Crystal & Symmetry & Case & Functional & Remark & EA [eV] & measured \\
\hline
AgSbSeTe & P3m1 & (11-20) surface, 6.4 Å film & HSE06@PBE & - & 4.3 & - \\
SiO2 & - & thin film exposing the (0001) face, approximately 7 Å thick, with S on the outermost O sites & DFT-PBEsol & - & 4.4 & - \\
MgCdSe2 & R3m & (11-20) surface, 4.3 Å film & PBE+D3(BJ) & - & 3.4 & - \\
ordered In0.75Ga0.25Se & Pm, monoclinic & 2D sheet, 1 ML & DFT (LDA) & doubtful & 4.8 & - \\
GaAl5P2As4 & Cm, monoclinic & (010) surface, 18.0-Å-thick slab & TPSS & - & 4.3 & - \\
ordered In0.5Ga0.5N & - & thin film exposing the (11-20) face, ca. 8 Å thick, in the ordered crystal's own setting, outermost In sites occupied by Sb & DFT-PBE & - & 3.6 & - \\
InSe & R3m & sheet, 3 layers & r²SCAN+rVV10 & - & 4.6 & InSe (layered, R3m): electron affinity 4.45 eV (few layers) \\
ordered In0.2Ga0.8As & R3m, rhombohedral & (11-20) surface, 8.1-Å-thick slab & DFT-PBEsol & - & 4.0 & - \\